{"compound": "rhombohedral TlBiS₂ (thallium bismuth disulfide)", "space_group": "R-3m, No. 166", "method": "revPBE", "direction-averaged hole mass mh (harmonic mean) [m0]": 0.155}
{"compound": "tetragonal LiBSiO₄", "space_group": "I-4, No. 82", "system": "under 10 GPa pressure", "method": "PET-OMat-S (machine-learned potential)", "Tr(κL)/3 at 300 K [W/m·K]": 34.92, "κL perpendicular to c at 300 K [W/m·K]": 34.98, "κL along the c axis at 300 K [W/m·K]": 34.81, "mean phonon thermal conductivity κph at 300 K, excluding phonon-isotope scattering [W/m·K]": 35.71}
{"compound": "PtSb", "space_group": "P63/mmc", "system": "on the lattice of NiSb", "method": "DFT (PBEsol)", "K0 [GPa]": 358}
{"compound": "α-germanium monotelluride", "system": "biaxially strained by +2.4% in the (0001) plane", "method": "PET-OMAD-S (machine-learned potential)", "strain energy Es [meV per atom]": 6.602, "mean biaxial stress (tension positive) [GPa]": 1.649}
{"compound": "tetragonal TiTaW₂", "space_group": "P4/mmm, No. 123", "method": "DFT (PBEsol)", "volume [Å³ per atom]": 16.0}
{"compound": "cooperite (platinum monosulfide)", "system": "uniaxial [001] strain of -0.5%", "method": "GFN1-xTB (tight binding)", "remark": "doubtful: it relaxed to a cell whose proportions differ from the given one's by over 8%", "volume [Å³ per atom]": 18.6, "experimental value": "unstrained PtS (P42/mmc): volume = 18.36 Å³/atom (diffraction)"}
{"compound": "half-Heusler titanium cobalt antimonide", "system": "biaxially strained by +2.4% in the (001) plane", "method": "DFT (PBEsol)", "low-frequency dielectric constant": 32.3}
{"compound": "orthorhombic In₂AlAs₃", "space_group": "Imm2, No. 44", "method": "DFT (PBEsol)", "remark": "without LO-TO splitting", "top zone-centre optical mode [cm^-1]": 338}
{"compound": "AgMgPdSn", "space_group": "F-43m", "method": "optB88-vdW", "formation energy [eV per atom]": -0.38}
{"compound": "CsCl-type ruthenium monoaluminide", "method": "r2SCAN meta-GGA", "density of states N(E) averaged over approximately EF ± 0.2 eV [states/eV per atom]": 0.758, "average band velocity magnitude at EF [10⁵ m/s]": 5.805, "ħω_p (directional average) [eV]": 8.036, "bulk resistivity × MFP, directional mean [10⁻¹⁶ Ω m²]": 5.542}
{"compound": "rhombohedral Ca₂N (calcium subnitride)", "space_group": "R-3m, No. 166", "system": "biaxially strained by -1.5% in the (0001) plane", "method": "DFT (PBEsol)", "unit-cell edge length a [Å]": 3.504, "c-axis lattice parameter [Å]": 19.09, "ρ [g/cc]": 2.311, "average nearest-neighbor distance [Å]": 2.381, "minimum first-shell distance around Ca [Å]": 2.381, "longest Ca–neighbour distance in the first coordination sphere [Å]": 2.381, "experimental value": "unstrained Ca2N (anti-CdCl2 type, R-3m): a = 3.638 Å"}
{"compound": "cubic Ag (elemental silver)", "space_group": "Fm-3m, No. 225", "method": "DFT (PBE)", "volume [Å³ per atom]": 17.9, "experimental value": "volume = 17.05 Å³/atom (293 K, diffraction)"}
{"compound": "rhombohedral LiAsF₆ (lithium hexafluoroarsenate(V))", "space_group": "R-3, No. 148", "method": "PET-OMAD-S (machine-learned potential)", "volume [Å³ per atom]": 12.3}
{"compound": "D022 titanium trialuminide", "method": "DFT (PBEsol)", "ρ [g/cc]": 3.432, "average nearest-neighbor distance [Å]": 2.699, "unit-cell edge length a [Å]": 3.817, "c-axis lattice parameter [Å]": 8.553, "mean distance between the titanium site and the 12 closest atoms [Å]": 2.811, "experimental value": "density = 3.4 g/cm³, a = 3.848 Å (tetragonal)"}
{"compound": "CdCl2-type cadmium(II) bromide", "space_group": "R-3m, No. 166", "method": "r2SCAN+D3(BJ)", "unit-cell edge length a [Å]": 3.992, "c-axis lattice parameter [Å]": 18.87, "ρ [g/cc]": 5.208, "average nearest-neighbor distance [Å]": 2.787, "experimental value": "a = 3.985 Å (CdCl2 type), density = 5.19 g/cm³ (298 K)"}
{"compound": "α-nickel monosulfide", "space_group": "P6₃/mmc, No. 194", "system": "under 5 GPa pressure", "method": "r2SCAN meta-GGA", "basal-plane ρλ [10⁻¹⁶ Ω m²]": 15.49, "ρλ figure of merit for c-axis transport [10⁻¹⁶ Ω m²]": 7.296}
{"compound": "γ-titanium monoaluminide", "system": "under 6 GPa pressure", "method": "DFT (PBEsol)", "volume [Å³ per atom]": 15.1}
{"compound": "delafossite CuGaO2", "space_group": "R-3m", "system": "+2.4% uniaxial strain along [0001]", "method": "DFT (PBEsol)", "volume [Å³ per atom]": 11.0, "experimental value": "unstrained CuGaO2 (R-3m): volume = 11.32 Å³/atom (diffraction)"}
{"compound": "trigonal AgCuSb₂", "space_group": "P-3m1, No. 164", "method": "r2SCAN meta-GGA", "K0 [GPa]": 78}
{"compound": "α′-Ag₃In", "method": "AM05", "density of states N(E) averaged over approximately EF ± 0.2 eV [states/eV per atom]": 0.290, "average band velocity magnitude at EF [10⁵ m/s]": 12.46}
{"compound": "rock-salt scandium mononitride", "space_group": "Fm-3m, No. 225", "method": "SevenNet-l3i5 (machine-learned potential)", "volume [Å³ per atom]": 11.5, "experimental value": "volume = 11.46 Å³/atom (diffraction)"}
{"compound": "hexagonal cadmium(II) sulfide", "method": "r2SCAN+D3(BJ)", "effective mass of electrons [m0]": 0.16, "experimental value": "electron mass = 0.21 m_e (wurtzite, 300 K)"}
{"compound": "CsCl-type ruthenium monosilicide", "space_group": "Pm-3m, No. 221", "system": "uniaxial [110] strain of +1.5%, laterally clamped", "method": "PET-OMAD-S (machine-learned potential)", "remark": "without LO-TO splitting", "top zone-centre optical mode [cm^-1]": 247}
{"compound": "cubic rubidium sulphide", "method": "DFT (PBEsol)", "lowest optical phonon frequency at Γ (imaginary shown as negative) [cm^-1]": 82.34, "Tr(κL)/3 at 300 K [W/m·K]": 2.499, "mean phonon thermal conductivity κph at 300 K, excluding phonon-isotope scattering [W/m·K]": 2.513}
{"compound": "hexagonal NaSnP", "space_group": "P6₃mc, No. 186", "method": "DFT-LDA", "formation energy [eV per atom]": -0.32}
{"compound": "cubic TaWVRu", "space_group": "F-43m, No. 216", "method": "DFT (PBEsol)", "K0 [GPa]": 273}
{"compound": "hexagonal lanthanum oxysulphide", "system": "biaxially strained by +2.4% in the (0001) plane", "method": "r2SCAN meta-GGA", "volume [Å³ per atom]": 20.3, "experimental value": "unstrained La2O2S (P-3m1): volume = 19.70 Å³/atom (diffraction)"}
{"compound": "orthorhombic silicon(IV) sulfide", "space_group": "Ibam, No. 72", "system": "biaxially strained by -2.4% in the (100) plane", "method": "PBE+D3(BJ)", "unit-cell edge length a [Å]": 5.468, "lattice constant b [Å]": 9.294, "c-axis lattice parameter [Å]": 5.390, "ρ [g/cc]": 2.236, "average nearest-neighbor distance [Å]": 2.132, "minimum first-shell distance around S [Å]": 2.132, "experimental value": "SiS2 (Ibam): a = 5.564 Å (structure determination, on the paper's own axes); unstrained SiS2 (orthorhombic, Ibam): density = 2.02 g/cm³"}
{"compound": "tetragonal Ag₂InAu", "space_group": "P4/mmm, No. 123", "method": "SevenNet-0 (machine-learned potential)", "formation energy [eV per atom]": -0.11}
{"compound": "tetragonal K₂PdBr₄ (potassium tetrabromopalladate)", "space_group": "P4/mmm, No. 123", "system": "uniaxial [001] strain of +1%", "method": "WC", "remark": "doubtful", "direction-averaged hole mass mh (harmonic mean) [m0]": 3.503}
{"compound": "tetragonal GaBAs₂", "space_group": "P-4m2, No. 115", "method": "DFT (PBEsol)", "remark": "without LO-TO splitting", "top zone-centre optical mode [cm^-1]": 607}
{"compound": "tetragonal Na₂HCl", "space_group": "P4/mmm, No. 123", "method": "rSCAN", "remark": "doubtful", "effective mass of electrons [m0]": 0.44}